Cs2LiScCl6 (R-3m): calculated and measured properties

Lattice constant a. Calculations give 7.309 Å with r²SCAN and 7.207 Å with PBEsol. Measurements give 7.296 Å (diffraction) and 7.3 Å (12L, powder X-ray diffraction).

Volume. Calculations give 26.66 Å³/atom with PBEsol, 27.7 Å³/atom with PET-MAD-S 1.6 (machine-learned potential), 29.17 Å³/atom with PBE, 27.73 Å³/atom with r²SCAN, 24.9 Å³/atom with LDA, 28.99 Å³/atom with SevenNet-l3i5 (machine-learned potential), 29.1 Å³/atom with MACE-MPA-0 (machine-learned potential) and 26.84 Å³/atom with r2SCAN+rVV10. Measurements give 27.66 Å³/atom (diffraction).

Lattice constant c. Calculations give 35.96 Å with r²SCAN and 35.56 Å with PBEsol. Experiment gives 36.01 Å (12L, powder X-ray diffraction) and 35.989 Å (diffraction).